{"formula": "titanium orthosilicate", "sg": "C2, monoclinic", "case": "+1% (100) biaxial strain", "xc": "MACE-MPA-0 (machine-learned potential)", "volume per atom [Å³ per atom]": 18.8}
{"formula": "B2 LaHg", "xc": "PET-OMat-S (machine-learned potential)", "volume per atom [Å³ per atom]": 29.9, "measured": "volume = 28.25 Å³/atom (diffraction)"}
{"formula": "CsCl-type ScAl", "case": "-0.5% (001) biaxial strain", "xc": "DFT-PBEsol", "volume per atom [Å³ per atom]": 18.7}
{"formula": "Ga5AlAs6", "sg": "P-4m2", "case": "at 6 GPa", "xc": "MACE-MPA-0 (machine-learned potential)", "volume per atom [Å³ per atom]": 21.9}
{"formula": "PdNiSi2", "sg": "Pmc21, orthorhombic", "xc": "DFT-r2SCAN", "volume per atom [Å³ per atom]": 13.3}
{"formula": "IrNi3Ge2Si2", "sg": "Pm, monoclinic", "case": "+2% (001) biaxial strain", "xc": "DFT (LDA)", "volume per atom [Å³ per atom]": 13.1}
{"formula": "InBiOTe", "sg": "P4/nmm", "xc": "DFT-PBEsol", "volume per atom [Å³ per atom]": 23.4}
{"formula": "BeZnO2", "sg": "I-42d, tetragonal", "xc": "DFT-PBE", "volume per atom [Å³ per atom]": 9.3}
{"formula": "NbW2Mo2", "sg": "Fmm2, orthorhombic", "case": "+0.75% (001) biaxial strain", "xc": "DFT-PBEsol", "volume per atom [Å³ per atom]": 16.0}
{"formula": "Pt3NiSi4", "sg": "Pm, monoclinic", "xc": "DFT-PBEsol", "volume per atom [Å³ per atom]": 14.1}
{"formula": "Zr2TaTiSi4", "sg": "Pm, monoclinic", "case": "uniaxially strained by +1% along [100]", "xc": "DFT-PBEsol", "volume per atom [Å³ per atom]": 16.1}
{"formula": "ordered Sn0.25Si0.25Ge0.5", "sg": "R3m, rhombohedral", "case": "-3% (0001) biaxial strain", "xc": "PET-MAD-S 1.6 (machine-learned potential)", "volume per atom [Å³ per atom]": 23.9}